* CuFrO2 in Cmcm, (100) surface, d_slab = 13.7 Å: PBEsol ionization potential 3.61 eV
* CuIr, (110)-oriented slab, ~8 Å thick ({110} of the parent tetragonal lattice), outermost Cu replaced by Ni: BEEF-vdW (remark: doubtful) work function 5.43 eV
* V2O5 in P21/c, substitutional nitrogen impurity at the oxygen site (site 3 of 3), 10% N doping: rVV10 theoretical largest spacing between adjacent energy levels near the Fermi level 0.772 eV, theoretical energy of the lowest unoccupied state relative to the highest occupied state 0.503 eV; vs measured: undoped V2O5 (orthorhombic Pmmn): optical gap = 2.08 eV (powder, 300 K, UV-vis diffuse reflectance)
* Rh3Hf2Y in P4/mmm, (101) surface, d_slab = 9.2 Å: PBEsol mean density of states in a window of roughly ±0.2 eV centred on E_F 0.783 states/eV per atom
* H2Cd2O3 in P-3m1, 2D slab, thickness of 2 layers: rVV10 ionization potential 4.08 eV
* WMoS3Se in P2/m, sheet, 2 layers: HSE06+D3 cleavage energy 0.37 J/m²
* orthorhombic NiGe: PBEsol heat of formation -0.38 eV atom⁻¹
* Zr6C2N in P42/mnm, (001) surface, d_slab = 10.0 Å: HISS theoretical band-gap energy 0.00 eV